Calculated properties

Li4Al4AsSe6Br in F-43m, No. 216 was studied in HSE, where its computed direct band gap equals 3.30 eV.

Within HSE, In2GaAlAs4 in R3m is found to have a computed direct band gap of 0.79 eV and a bandgap calculated with spin–orbit coupling (SOC) of 0.66 eV.

KGaHf2O6 in Cmcm, No. 63 was studied in HSE, where its computed direct band gap equals 5.61 eV.

Within HSE, SrBe2BO4F in P31c, No. 159 is found to have a computed direct band gap of 8.62 eV and a bandgap calculated with spin–orbit coupling (SOC) of 8.59 eV.

K8Zn4Ge4O15(O2) in P2_1, No. 4 was studied in HSE, where its computed direct band gap equals 4.37 eV and its bandgap calculated with spin–orbit coupling (SOC) equals 4.37 eV.

GaSiS in R-3m, No. 166 was studied in r2SCAN+rVV10, where its computed direct band gap equals 1.37 eV.

Experimentally, P (black phosphorus (orthorhombic), Cmce) has a band gap of 0.33 eV (4.4 K, scanning tunneling spectroscopy). Experimentally, P (molecular P4) has a density of 1.82 g/cm³. P in P2_1/m, No. 11 was studied in HSE, where its computed direct band gap equals 2.71 eV and its mass density equals 1.99 g/cc.

GeSi3H2Br2 in Pm, No. 6 was studied in HSE, where its computed direct band gap equals 2.45 eV and its bandgap calculated with spin–orbit coupling (SOC) equals 2.25 eV.

Na2HgSiO4 in Pc was studied in HSEsol, where its computed direct band gap equals 3.24 eV, its bandgap calculated with spin–orbit coupling (SOC) equals 3.13 eV, its mass density equals 5.12 g/cc and its energy relative to the most stable decomposition products equals 28 meV atom⁻¹.

Ca3CdTa4O14 in R-3m, No. 166 was studied in HSE, where its computed direct band gap equals 4.47 eV.

Within HSE, TlZn2RhSe4 in P3m1, No. 156 is found to have a computed direct band gap of 1.82 eV and a mass density of 6.79 g/cc.

BSe in P-3m1, No. 164 was studied in HSE, where its computed direct band gap equals 3.97 eV and its bandgap calculated with spin–orbit coupling (SOC) equals 2.65 eV.

Within HSE, Cd4PoSe3 in I-42m, No. 121 is found to have a computed direct band gap of 1.02 eV and a bandgap calculated with spin–orbit coupling (SOC) of 0.61 eV.

As measured, CuBS2 (I-42d) has an optical gap of 3.61 eV (at an unstated temperature, by diffuse reflectance, on a powder). Within HSE, CuBS2 in I-42d is found to have a computed direct band gap of 2.74 eV.

In the lab, ZnGeN2 (Pna21) shows a band gap of 3.2 eV. In the lab, ZnGeN2 (orthorhombic, Pna21) shows a band gap of 3.3 eV (direct). Within HSE, chalcopyrite ZnGeN2 is found to have a computed direct band gap of 3.00 eV and a bandgap calculated with spin–orbit coupling (SOC) of 3.00 eV.

Cs2TeCl2F4 in C2/c, No. 15 was studied in HSE, where its computed direct band gap equals 4.52 eV and its bandgap calculated with spin–orbit coupling (SOC) equals 4.41 eV.

Within HSE, Ca2YAl3Hf2O12 in I41/acd is found to have a computed direct band gap of 6.45 eV.

Within r2SCAN+rVV10, LiAl5Sb4Te2 in C2, No. 5 is found to have a computed direct band gap of 1.57 eV.

Experimentally, Ge3N4 (P31c) has a density of 5.25 g/cm³ (α). Ge3N4 in P31c, No. 159 was studied in HSE, where its computed direct band gap equals 3.88 eV, its bandgap calculated with spin–orbit coupling (SOC) equals 3.83 eV, its mass density equals 5.25 g/cc and its energy relative to the most stable decomposition products equals -87 meV atom⁻¹.

TiIrP in F-43m, No. 216 was studied in HSE, where its computed direct band gap equals 2.16 eV and its bandgap calculated with spin–orbit coupling (SOC) equals 1.70 eV.

Within HSE, ThTe2 in Pnma, No. 62 is found to have a computed direct band gap of 1.95 eV and a bandgap calculated with spin–orbit coupling (SOC) of 1.68 eV.

Ho2MgZrO6 in P21/c was studied in HSE (remark: 4f levels left out), where its computed direct band gap equals 6.51 eV.

Within HSE, CaSiTeO6 in P-6c2 is found to have a computed direct band gap of 5.64 eV.

When Mg3As2 (cubic, Ia-3) is measured, the band gap is 2.6 eV. beta-Mg3As2 in P-3m1 was studied in r²SCAN, where its computed direct band gap equals 1.69 eV.

SrZrN2 in R-3m was studied in HSE, where its computed direct band gap equals 1.73 eV.

ZnSi7P2 in I-4m2 was studied in HSE, where its computed direct band gap equals 0.85 eV.

Sn2Ta2O7 in P1, No. 1 was studied in HSE, where its computed direct band gap equals 1.84 eV.

Ta2Ir2GeSi in P-4m2, No. 115 was studied in HSE, where its computed direct band gap equals 1.85 eV and its bandgap calculated with spin–orbit coupling (SOC) equals 1.43 eV.

In experiments on Er2CdS4 (Fd-3m), the band gap is 1.8 eV (spinel). Er2CdS4 spinel was studied in HSE (remark: 4f levels left out), where its computed direct band gap equals 2.10 eV.

Within r²SCAN, Ag2BiO4 in P43 is found to have a computed direct band gap of 0.10 eV.

In the lab, GaTe (C2/m) shows a band gap of 1.8 eV (layered, 0 K) and a band gap of 1.66 eV (monoclinic layered, photoluminescence). Within HSE, monoclinic GaTe is found to have a computed direct band gap of 1.86 eV and a bandgap calculated with spin–orbit coupling (SOC) of 1.79 eV.

KNa2As in Fm-3m was studied in HSE, where its computed direct band gap equals 1.19 eV, its bandgap calculated with spin–orbit coupling (SOC) equals 1.10 eV, its mass density equals 2.66 g/cc and its energy relative to the most stable decomposition products equals 27 meV atom⁻¹.